{"compound": "cubic rocksalt (B1) AlN with calcium and tantalum substituting 16.7% and 8.33% of the cations, respectively", "system": "zero external stress, random alloy modelled by one Al36Ca8Ta4N48 SQS", "method": "r2SCAN+rVV10", "remark": "not checked against measurements", "unit-cell edge length a [angstrom]": 4.249}
{"compound": "perovskite phase of GdAlO3", "system": "Pnma, cell relaxed at zero pressure, pseudocubic frame with a ≤ b ≤ c", "method": "LDA", "remark": "this method missed its lab check", "unit-cell edge length a [angstrom]": 3.673, "b-axis lattice constant [angstrom]": 3.687, "unit cell parameter c [angstrom]": 3.687, "formula-unit volume [Å^3]": 49.93}
{"compound": "germanium-doped ZrO2 in the polar Pca2_1 phase, Ge on 6.25% of cation sites", "system": "zero external stress, random alloy modelled by one Zr30Ge2O64 SQS", "method": "r2SCAN", "remark": "not checked against measurements", "unit-cell edge length a [angstrom]": 5.318, "b lattice parameter [angstrom]": 5.053, "c lattice parameter [angstrom]": 5.082}
{"compound": "wurtzite GaN alloyed with Zn and Mo at 12.5% and 4.17% of the cation sites, respectively", "system": "zero external stress, random alloy modelled by one Ga40Zn6Mo2N48 SQS", "method": "r2SCAN", "remark": "not checked against measurements", "unit-cell edge length a [angstrom]": 3.208, "c lattice parameter [angstrom]": 5.204}
{"compound": "wurtzite Al0.67Sc0.33N alloyed with Zn and Ti at 4.17% and 4.17% of the cation sites, respectively", "system": "zero external stress, random alloy modelled by one Al28Sc16Ti2Zn2N48 SQS", "method": "LDA", "remark": "not checked against measurements", "unit-cell edge length a [angstrom]": 3.263, "c lattice parameter [angstrom]": 4.906}
{"compound": "orthorhombic Lu3Os", "space_group": "No. 62", "system": "axis convention c < a < b", "method": "r2SCAN", "lattice parameter along the a axis [angstrom]": 7.266, "b lattice parameter [angstrom]": 8.749, "unit-cell parameter c [angstrom]": 6.128}
{"compound": "polar orthorhombic (Pca21) HfO2", "system": "(101) film, equibiaxial strain 0% (tensile positive)", "method": "LDA", "remark": "not checked against measurements", "unit-cell edge length a [angstrom]": 5.182, "b lattice parameter [angstrom]": 4.977, "c lattice parameter [angstrom]": 4.997}
{"compound": "GaN in the sodium chloride structure with Mg occupying 12.5% of the cation positions and 4.17% of the N positions left vacant to balance the charge", "system": "zero external stress, random alloy modelled by one Ga42Mg6N46 SQS", "method": "LDA", "remark": "not checked against measurements", "unit-cell edge length a [angstrom]": 4.211}
{"compound": "polar orthorhombic (Pca21) Hf0.75Zr0.25O2", "system": "zero external stress, random alloy modelled by one Hf24Zr8O64 SQS", "method": "HSE06", "unit-cell edge length a [angstrom]": 5.250, "b lattice parameter [angstrom]": 5.040, "c lattice parameter [angstrom]": 5.067}
{"compound": "anatase polymorph of TiO2 with 1 La and 1 V incorporated substitutionally at Ti sites for every 8 formula units", "system": "lowest in energy of the arrangements tried, cell shape and volume relaxed, space group P1, parent anatase cell axes with a ≤ b", "method": "PBEsol", "remark": "not checked against measurements; functionals give different space groups", "unit-cell edge length a [angstrom]": 3.719, "b-axis lattice constant [angstrom]": 3.817, "unit cell parameter c [angstrom]": 10.556, "formula-unit volume [Å^3]": 37.45, "largest absolute difference between a cell angle and 90° [°]": 1.5}
{"compound": "wurtzite AlN alloyed with Zn and Mo at 25% and 8.33% of the cation sites, respectively", "system": "zero external stress, random alloy modelled by one Al32Zn12Mo4N48 SQS", "method": "r2SCAN", "remark": "not checked against measurements", "unit-cell edge length a [angstrom]": 3.175, "c lattice parameter [angstrom]": 5.084}
{"compound": "w-AlN:Sc with Sc at 41.7% of cation sites", "system": "(0001) epitaxial film, -3% biaxial strain, alloy modeled by one Al28Sc20N48 SQS", "method": "LDA", "remark": "not checked against measurements", "unit-cell edge length a [angstrom]": 3.203, "c lattice parameter [angstrom]": 5.097}
{"compound": "trigonal Cu2Al3", "space_group": "No. 164", "method": "RPBE", "lattice parameter along the a axis [angstrom]": 4.1766, "unit-cell parameter c [angstrom]": 5.0885, "experiment": "a = 4.106, c = 5.094 Å (τ3)"}
{"compound": "zinc blende Al0.75Sc0.25N with Zr on 12.5% of the cation sites and compensating vacancies on 4.17% of the cation sites", "system": "stress-free, one quasi-random Al28Sc12Zr6N48 cell", "method": "r2SCAN", "remark": "not checked against measurements", "unit-cell edge length a [angstrom]": 4.592}
{"compound": "SrBi3", "space_group": "Pm-3m", "method": "PBEsol", "remark": "without dispersion, so weakly bound layers or chains may lie too far apart", "lattice parameter along the a axis [angstrom]": 4.986, "experiment": "a = 5.043 Å (AuCu3 structure, 300 K, powder XRD)"}
{"compound": "orthorhombic La3Tl5", "space_group": "No. 63", "system": "cell setting with b < a < c", "method": "r2SCAN", "lattice parameter along the a axis [angstrom]": 10.546, "b lattice parameter [angstrom]": 8.516, "unit-cell parameter c [angstrom]": 10.758}